Computed values

rocksalt CaSe by HSE06 => calculated band gap 3.03 eV; vs measured: band gap 3.85 eV
Li2MgBr3Cl in Amm2, orthorhombic by HSE06 => calculated band gap 5.92 eV
ScAlN2 in Pmmn, orthorhombic by DD-RSH-CAM => calculated band gap 2.25 eV
hexagonal Li3P by HSE06 => calculated band gap 1.29 eV
Ba4Ir2Pt2C3N in Fmmm, orthorhombic by LAK => calculated band gap 0.00 eV
Cu2ZnGeS3Te in Cm, monoclinic, +4.5% shear strain between [001] and [010] by LDA (remark: doubtful: the gap is so narrow that the bands may be crossed or inverted) => calculated band gap 0.14 eV
CuAg2C3N3S3 in Cm, monoclinic, +1.2% biaxial strain in the (001) plane by HSE12s => calculated band gap 3.40 eV
w-BN in P63mc, -4.5% uniaxial strain along [11-20], other dimensions held by DD-r²SCANH => calculated band gap 6.92 eV; vs measured: unstrained BN (h-BN, P63/mmc): band gap 5.97 eV (approximate)
Sc3In2N5 in C2/m, monoclinic by GW (G0W0@r²SCAN) => calculated band gap 2.52 eV
BiNO2F6 in Cmmm, orthorhombic by rVV10 (remark: doubtful: two programs disagree under rVV10) => calculated band gap 2.43 eV
1T-ZrTe2, +1% uniaxial strain along [11-20] by LDA => calculated band gap 0.00 eV
BaSr3Zn2 in P4mm, tetragonal, +2% uniaxial strain along [001], other dimensions held by HSE06 => calculated band gap 0.00 eV
PbCd2Se3 in Imm2, orthorhombic by DD-RSH-CAM => calculated band gap 2.51 eV
RbScS2 in R-3m by HSE06 => calculated band gap 2.75 eV
AlB3N4 in P-43m, cubic, +3% uniaxial strain along [111], other dimensions held by CAM-B3LYP => calculated band gap 8.27 eV
zincblende BeS in F-43m, cubic by PBEsol+D3(BJ) => calculated band gap 3.88 eV; vs measured: band gap 5.5 eV
Y2AuPd in Fm-3m, cubic by HSE06 => calculated band gap 0.00 eV
NiAu4Cu2 in I4/mmm by HSE06 => calculated band gap 0.00 eV
KNa2AuSe2 in Pnnm, orthorhombic by r²SCAN50+SOC => calculated band gap 5.64 eV
HfAuAg2 in I4/mmm, tetragonal by HSE06 => calculated band gap 0.00 eV
RuRh3Al4 in P4/mmm, tetragonal by HSE12 => calculated band gap 0.00 eV
BaPbO3 in R-3, rhombohedral by HSE06 => calculated band gap 2.84 eV
GeTe in Cmcm, orthorhombic by mBEEF => calculated band gap 0.00 eV; vs measured: GeTe (amorphous): optical gap 0.7 eV (298 K, Tauc extrapolation, optical absorption)
Hg2Al in P21/m by N12 => calculated band gap 0.00 eV